Calculated properties

Within PET-OMAD-S (machine-learned potential), tetragonal TaRu (+1% biaxial strain in the (110) plane) is found to have a volume per atom of 15.6 Å3/atom. Measurements on unstrained TaRu (P4/mmm) find a volume of 15.37 Å³/atom (diffraction). Within MACE-MPA-0 (machine-learned potential), In3AuSn (space group Cm, monoclinic) (-2% uniaxial strain along [010]) (remark: doubtful: it relaxed to a cell whose proportions differ from the given one's by over 8%) is found to have a volume per atom of 25.7 Å3/atom. Within CHGNet 0.3.0+D3(BJ) (machine-learned potential), Hf3ZrSi4S4 (space group I4mm) (+0.8% biaxial strain in the (100) plane) is found to have a volume per atom of 16.6 Å3/atom. 4H-SiC (space group P6_3mc, hexagonal) (+0.8% uniaxial strain along [1-100]) was studied in DFT (PBEsol), where its volume per atom equals 10.4 Å3/atom. When unstrained SiC (R3m) is measured, the volume is 10.36 Å³/atom (diffraction). Within MACE-MPA-0 (machine-learned potential), HgInAlTe4 (space group I-4, tetragonal) (+2.4% uniaxial strain along [110]) is found to have a volume per atom of 35.8 Å3/atom. Within PBE+D3(BJ), In4TeSe2S (space group P3m1, trigonal) is found to have a volume per atom of 29.8 Å3/atom. Within MACE-MPA-0 (machine-learned potential), Al2Ni (space group Immm, orthorhombic) (remark: doubtful) is found to have a volume per atom of 13.3 Å3/atom. PbBi2RuO6 (space group Pmm2, orthorhombic) was studied in SevenNet-0 (machine-learned potential) (remark: doubtful: it relaxed to a cell whose proportions differ from the given one's by over 8%), where its volume per atom equals 16.6 Å3/atom. Li2S (space group Fm-3m, cubic) (at 4 GPa) was studied in PET-MAD-S 1.6 (machine-learned potential), where its volume per atom equals 14.1 Å3/atom. As measured, Li2S (Fm-3m) at ambient pressure has a volume of 15.62 Å³/atom (diffraction). KCoF3 (space group P4/mmm) (+1.6% uniaxial strain along [110]) was studied in MACE-MPA-0 (machine-learned potential), where its volume per atom equals 14.4 Å3/atom. As measured, unstrained KCoF3 (Pm-3m) has a volume of 13.49 Å³/atom (diffraction). TiTaGe2Si2 (space group F222, orthorhombic) was studied in AM05, where its volume per atom equals 14.8 Å3/atom. Within PBE+U, LiFeRhF6 (space group P42nm) is found to have a volume per atom of 12.0 Å3/atom. W4Se7Te (space group P3m1) (-2.4% biaxial strain in the (0001) plane) was studied in GFN1-xTB (tight binding), where its volume per atom equals 18.1 Å3/atom. Within DFT (PBEsol), Pb2ZrSnO6 (space group P4mm) (-1.5% biaxial strain in the (100) plane) is found to have a volume per atom of 13.8 Å3/atom. ScGa2AlN4 (space group Pm, monoclinic) (+1% uniaxial strain along [010]) was studied in SevenNet-l3i5 (machine-learned potential), where its volume per atom equals 12.2 Å3/atom. HfWO5 (space group Pmn2_1, orthorhombic) (+0.5% biaxial strain in the (010) plane) was studied in PET-MAD-S 1.6 (machine-learned potential), where its volume per atom equals 14.3 Å3/atom. SnGeSi6 (space group R3m) (+1.2% biaxial strain in the (0001) plane) was studied in GFN1-xTB (tight binding), where its volume per atom equals 23.6 Å3/atom. NbW2MoSe8 (space group Imm2, orthorhombic) (at 4.5 GPa) was studied in GFN1-xTB (tight binding), where its volume per atom equals 17.4 Å3/atom. Within SevenNet-l3i5 (machine-learned potential), ordered In0.5Ga0.5Te (space group I222, orthorhombic) is found to have a volume per atom of 31.4 Å3/atom. Within DFT-LDA, rock-salt CsF (at 3 GPa) is found to have a volume per atom of 23.1 Å3/atom. In the lab, CsF (Fm-3m) at ambient pressure shows a volume of 27.11 Å³/atom (diffraction). Within DFT (PBEsol), ordered GaAs0.25Sb0.75 (space group Cm, monoclinic) (at 1 GPa) is found to have a volume per atom of 26.7 Å3/atom. Within DFT (PBEsol), B2 IrAl (space group Pm-3m, cubic) is found to have a volume per atom of 13.4 Å3/atom. ordered Cd0.5Zn0.5O (space group R3m, rhombohedral) was studied in SevenNet-l3i5 (machine-learned potential), where its volume per atom equals 14.6 Å3/atom. IrSi (space group F-43m, cubic) (at 12 GPa) was studied in DFT (PBE), where its volume per atom equals 17.9 Å3/atom. Experimentally, IrSi (Pnma) at ambient pressure has a volume of 13.99 Å³/atom (diffraction). Within rev-vdW-DF2, Pb2Si3C4Ge (space group P3m1, trigonal) (-0.75% biaxial strain in the (0001) plane) is found to have a volume per atom of 14.9 Å3/atom. Sr2SnTiO6 (space group Fm-3m) (at 5 GPa) was studied in DFT (PBEsol), where its volume per atom equals 12.3 Å3/atom. Within PBE+D3(BJ), TiVCl6 (space group P-31m, trigonal) (-1.6% uniaxial strain along [0001]) is found to have a volume per atom of 23.2 Å3/atom. Within CHGNet 0.3.0 (machine-learned potential), BaSiO2S (space group P4/mmm, tetragonal) (at 10 GPa) is found to have a volume per atom of 13.7 Å3/atom. La3Sc3Tl2C2 (space group P-4m2, tetragonal) (+1.5% biaxial strain in the (001) plane) was studied in DFT (PBEsol), where its volume per atom equals 23.1 Å3/atom. Within PET-OMAD-S (machine-learned potential), ZrSi3C2Ge2 (space group Cmm2, orthorhombic) is found to have a volume per atom of 16.1 Å3/atom. Within SevenNet-0+D3(BJ) (machine-learned potential), PbBi2ZrO6 (space group R3, rhombohedral) (R3 order with 20% unlike pairs) is found to have a volume per atom of 15.9 Å3/atom. AlBN2 (space group P3m1, trigonal) (+3% biaxial strain in the (0001) plane) was studied in DFT (PBEsol), where its volume per atom equals 8.6 Å3/atom.